Ge2NbO8Sc in I-4, tetragonal was studied in GGA-PBEsol (remark: without LO-TO splitting), where its highest-frequency Γ mode without LO–TO splitting equals 776 1/cm.
Cu2S2SiTe in Imm2, orthorhombic (at 12 GPa) was studied in BEEF-vdW, where its volume equals 18.4 Å³/atom.
TaNbCo6Al4 in I4/mmm was studied in GGA-PBEsol, where its volume equals 12.0 Å³/atom.
Within SevenNet-0 (machine-learned potential), AlTa4W5 in P4/mmm, tetragonal (under biaxial strain of -0.5% in the (001) plane) (remark: without LO-TO splitting) is found to have a highest-frequency Γ mode without LO–TO splitting of 315 1/cm.
Au2Hg2S5Sc2Te in P1, triclinic was studied in r²SCAN, where its volume equals 26.0 Å³/atom.
Within GGA-PBEsol, Zr2Ta2Pt in I4/mmm is found to have a ΔH_f of -0.43 eV per atom.
Within r²SCAN, Hg2MgTe4Zn in P3m1, trigonal is found to have a ΔH_f of -0.48 eV per atom.
AlGaN3Sc in I4mm, tetragonal (uniaxial strain ∥ [001]: +0.8%) was studied in r²SCAN, where its strain-induced change in total energy equals 0.505 meV/atom and its uniaxial stress (tension positive) equals 2.115 GPa.
Al2CO (aluminum monoxycarbide) in R-3m, rhombohedral was studied in MS0, where its ΔH_f equals -1.40 eV per atom.
Within RS-DDH, BaZrO3 (barium zirconate) in C222_1, orthorhombic (cell parameters taken from BaTiO3) is found to have a calculated bandgap energy of 5.13 eV. In the lab, unstrained BaZrO3 (Pm-3m) shows a band gap of 4.93 eV (powder, diffuse reflectance).
Ba2Rh2Zn in R-3m, rhombohedral (under biaxial strain of -2.4% in the (0001) plane) was studied in GGA-PBEsol (remark: doubtful: two programs disagree under PBEsol), where its strain-induced change in total energy equals 1.549 meV/atom.
Ta4AlGe in I422 was studied in GGA-PBEsol (remark: without LO-TO splitting), where its highest-frequency Γ mode without LO–TO splitting equals 425 1/cm.
Within PET-OMat-S (machine-learned potential), GaNi6Ta in P-6m2, hexagonal is found to have a second-order elastic constant C44 of 57.79 GPa, a Poisson's ratio (Hill) of 0.335, a v_L (polycrystal) of 5.321 km s⁻¹, a polycrystalline transverse sound velocity of 2.653 km s⁻¹ and an elastic Debye temperature θ_D of 388.4 K.
AsCaGeRu2 in I4mm, tetragonal was studied in GGA-PBEsol, where its resistivity ρ at 300 K equals 27.9 micro-ohm cm.
Within HSE, InOSc2Ti in P4/mmm, tetragonal (cell parameters taken from Sc2TiAlO) is found to have a total magnetic moment per atom of 0.32 μB/atom.
Cl5Fr2OW in I4mm, tetragonal (under biaxial strain of +3% in the (001) plane) was studied in r²SCAN, where its strain-induced change in total energy equals 2.849 meV/atom and its average of the two in-plane principal stresses (tension taken as positive) equals 0.400 GPa.